ScPt2Si [Cmcm, No. 63], (110) facet, 3.4 Å film
functional: mBEEF
calculated energy gap: 0.0 eV

AgSnBi [F-43m], Mg substituting for Ag, 1 in 8
functional: LAK
remark: doubtful: it includes the strain energy of another functional's geometry
substitution energy E_sub: -0.6 eV

MnCoGe [P63/mmc, No. 194]
functional: PBEsol
length of lattice vector a: 4.021 Å
length of lattice vector c: 5.021 Å
calculated density: 8.812 g/cm³
⟨d_NN⟩: 2.384 Å
minimum distance between any two atoms: 2.321 Å
measured: a = 4.087, c = 5.316 Å (hexagonal Ni2In-type, X-ray diffraction)

Y2SiSe [R-3m], (11-20) surface, 8.1 Å film
functional: PBEsol
mean density of states in a window of roughly ±0.2 eV centred on E_F: 0.449 states/eV per atom

In2GaAl5N8 [Cm], neutral N vacancy (site 3 of 8), 32-atom cell, from the pure elements
functional: PBEsol
formation energy E_f: 4.2 eV

Cs4Mg2SnSi [Amm2, No. 38]
functional: r²SCAN
average electron effective mass: 0.32 m_e

TlCdSb [Pnma, No. 62], (010) facet, 9.9 Å film
functional: HSE06
calculated smallest direct gap: 0.974 eV

SnSeTe [Pnma, No. 62]
functional: WC
calculated energy gap: 0.0 eV

SrFe2OSe2 [Pmmn], Ba substituting for Sr, 1 in 4
functional: PBEsol
remark: not the ground state
substitution energy E_sub: 0.1 eV

Zr6B2CS3 [P-1, No. 2], neutral vacant S site (site 1 of 2), 36-atom cell, from the pure elements
functional: r2SCAN+SOC
remark: doubtful: it includes the strain energy of another functional's geometry
formation energy E_f: 3.9 eV

barium thioaluminate (BaAl2S4) [I422, No. 97], (100) facet, 3.8 Å film
functional: PBEsol+D3(BJ)
electron affinity (EA): 2.8 eV

MnCo2Ge [I4/mmm, No. 139]
functional: r²SCAN
B_0: 211 GPa

MgLa3Al2 [P-3m1, No. 164], neutral vacant La site (next to 4 Al and 4 Mg), 48-atom cell, from the pure elements
functional: PBEsol+D3(BJ)
remark: doubtful: it includes the strain energy of another functional's geometry
formation energy E_f: 2.1 eV

V3FeGaSe8 [R3m, No. 160], neutral vacant Se site (next to 3 V), 26-atom cell, from the pure elements
functional: r²SCAN
formation energy E_f: 1.9 eV

RhSi3As2 [P1, No. 1], Fe substituting for Rh (site 2 of 2), 1 in 6
functional: HSE06
calculated largest eigenvalue gap in the neighborhood of the Fermi level: 0.923 eV
calculated ε(lowest unoccupied) − ε(highest occupied): 0.923 eV
total spin magnetic moment of the cell: 1 μB
maximum atom-resolved spin moment: 1.731 μB

Ta6Co7 μ phase
functional: MACE-MPA-0 (machine-learned potential)
B_0: 221 GPa

LaIrCoSi2 [I-4m2]
functional: HSE06
mean density of states in a window of roughly ±0.4 eV centred on E_F: 0.275 states/eV per atom

Sn2Ge2S3Se5, sheet
functional: TASK
remark: doubtful
ionization potential: 6.5 eV

Ti2RhC [R-3m], (11-20) surface, 8.9 Å film
functional: HSE06
mean density of states in a window of roughly ±0.2 eV centred on E_F: 0.362 states/eV per atom

Ni4Au3 [I4/mmm, No. 139], (100) facet, 6.9 Å film
functional: PBEsol
magnetic moment per atom: 0.4 μ_B/atom

Fe6GaSi [P4/mmm], In substituting for Ga, 1 in 4
functional: PBEsol
length of lattice vector a: 3.972 Å
length of lattice vector c: 5.665 Å
average distance from the dopant site to its 8 nearest neighbors: 2.540 Å
relative change in volume per atom: 1.845 %

mercuric telluride (HgTe) [F-43m, No. 216]
functional: r²SCAN
length of lattice vector a: 6.575 Å
measured: a = 6.46 Å (sphalerite, 298 K)

Sc2N [I41/amd]
functional: PET-OMAD-S (machine-learned potential)
elastic stiffness coefficient c44: 60.25 GPa
Voigt-Reuss-Hill Poisson ratio ν_VRH: 0.246
speed of sound (longitudinal, polycrystalline): 7.319 km s⁻¹
shear sound speed (polycrystalline): 4.246 km s⁻¹
θ_D^el: 560.8 K

Ag3Cu2 [R-3m, No. 166]
functional: EAM (force field)
remark: without LO-TO splitting
maximum zone-center phonon frequency (no LO-TO splitting): 229 1/cm

Ti6RuCo3Cu2 [P4mm, No. 99], Ag substituting for Ru, 1 in 4
functional: vdW-DF2
remark: doubtful
total spin magnetic moment of the cell: 1.919 μB

Ni10AlGaAs2 [I4/mmm, No. 139]
functional: PBEsol
formation enthalpy: -0.4 eV per atom

cadmium(II) iodide (CdI2) [P-3m1, No. 164], 2D form, 1 layer
functional: HSE03
average electron effective mass: 0.46 m_e

Sc2Fe3Cu [P63/mmc, No. 194]
functional: MACE-MPA-0 (machine-learned potential)
elastic stiffness coefficient c44: 45.86 GPa
Voigt-Reuss-Hill Poisson ratio ν_VRH: 0.305
speed of sound (longitudinal, polycrystalline): 5.534 km s⁻¹
shear sound speed (polycrystalline): 2.930 km s⁻¹
θ_D^el: 399.9 K

Mg2Sc3Pt3 [P63/mcm, No. 193], Ir substituting for Pt, 1 in 12
functional: r²SCAN
mean density of states in a window of roughly ±0.4 eV centred on E_F: 0.636 states/eV per atom

In5Al2Sb7 [Cm, No. 8], Cd substituting for In (site 1 of 5), 1 in 15
functional: PBEsol
substitution energy E_sub: 0.4 eV

Ru2CoCu [P-6m2, No. 187]
functional: PBEsol
mean density of states in a window of roughly ±0.4 eV centred on E_F: 1.117 states/eV per atom
spin polarization around the Fermi energy: 11.66 %
maximum atom-resolved spin moment: 0.802 μB

In5Ga2P7 [R3m, No. 160], Ge substituting for Ga (site 2 of 2), 1 in 6
functional: PBEsol
remark: doubtful: it relaxed to a cell whose proportions differ from the given one's by over 8%
total spin magnetic moment of the cell: 0.375 μB
maximum atom-resolved spin moment: 0.053 μB